Simulation summary

ordered Cd0.4Zn0.6Se0.6Te0.4 (space group R3m, no. 160) (at 1 GPa) was studied in Stillinger-Weber (force field), where its volume equals 26.4 Å³ per atom. Al10Co3NiTi2 (space group Amm2, no. 38) (uniaxial [010] strain of +0.8%) was studied in DFT-r2SCAN, where its volume equals 13.6 Å³ per atom. Within r2SCAN+D3(BJ), C10H10F6IN2P (space group C2/m) is found to have a lattice constant a of 13.63 Å, a lattice constant b of 6.580 Å, a lattice constant c of 8.164 Å, a density of 2.025 g/cm³, a mean distance to the nearest neighbour of 1.263 Å and a β of the conventional cell of 105.6 °. In experiments on it, a = 13.683, b = 6.749, c = 8.405 Å (single crystal, 170 K, single-crystal X-ray diffraction, on the paper's own axes). Within r2SCAN+D3(BJ), BrEuO (space group P4/nmm, no. 129) (uniaxial [001] strain of +2.4%) is found to have a net magnetic moment of 2.00 μB per atom. Within DFT-PBEsol, Al4C4FeMnMo6 (space group Cm, no. 8) (uniaxial [010] strain of +1.6%) is found to have a density of states within about 0.4 eV of the Fermi level of 0.547 states/eV per atom, a spin polarisation near the Fermi level of -18.81 %, a largest spin moment on one atom of 1.567 μB, an energy relative to the unstrained cell of 2.630 meV/atom and a uniaxial stress, positive in tension of 4.192 GPa. Within LAK, CuMgO2 (space group Cmme, no. 67) is found to have a density of states within about 0.4 eV of the Fermi level of 0.278 states/eV per atom. Within DFT-PBEsol, MoNi4 (space group I4/m, no. 87) is found to have an elastic constant C33 of 339.4 GPa, an elastic constant C44 of 147.9 GPa, a Poisson's ratio (Hill average) of 0.320, a longitudinal speed of sound in a polycrystal of 6.323 km/s, a transverse speed of sound in a polycrystal of 3.250 km/s and an elastic Debye temperature of 484.0 K. rock salt SZn (-2.4% (001) biaxial strain, out-of-plane dimension fixed) was studied in DFT-PBEsol, where its calculated band gap equals 0.00 eV. In experiments on unstrained SZn (phase not stated), the band gap is 3.68 eV (bulk, approximate value). Hg2PbSe6Zn3 (space group Pmm2, no. 25) was studied in DFT-HSE06, where its calculated band gap equals 1.26 eV. Within M05-2X, AgGaMgTe3 (space group Cm, no. 8) is found to have a calculated band gap of 3.58 eV. ordered InTe0.5Se0.5 (space group P63mc, no. 186) was studied in r2SCAN+D3(BJ), where its lowest optical phonon at the zone centre (negative if imaginary) equals 16.12 cm⁻¹. Within HISS, Co4Ge2Ni (space group R-3m, no. 166) (+1.5% (0001) biaxial strain, out-of-plane dimension fixed) is found to have a density of states within about 0.2 eV of the Fermi level of 0.295 states/eV per atom, a spin polarisation near the Fermi level of -19.50 % and a largest spin moment on one atom of 1.876 μB. Within DFT-r2SCAN, Co7Mo6 (space group R-3m, no. 166) (uniaxial [0001] strain of +2.4%) is found to have a volume of 13.0 Å³ per atom. Experimentally, unstrained Co7Mo6 (R-3m) has a volume of 12.90 Å³/atom (diffraction). C6H3Cl2NO2 (space group P21/m) (at 4 GPa) was studied in r2SCAN+D3(BJ), where its lattice constant a equals 3.487 Å, its lattice constant b equals 13.02 Å, its lattice constant c equals 6.502 Å, its density equals 2.179 g/cm³, its mean distance to the nearest neighbour equals 1.266 Å and its shortest distance from O to its first shell of neighbours equals 1.226 Å. In experiments on C6H3Cl2NO2 (P21/m), a = 3.812, b = 13.645, c = 6.898 Å (single crystal, 100 K, single-crystal X-ray diffraction, on the paper's own axes). Within LDA (VWN), AsO6SbSr (space group P-31m, no. 162) is found to have a calculated band gap of 2.85 eV. Within evGW@r2SCAN, ordered Sr0.8Ca0.2Te (space group R-3m, no. 166) is found to have a calculated smallest direct gap of 3.972 eV.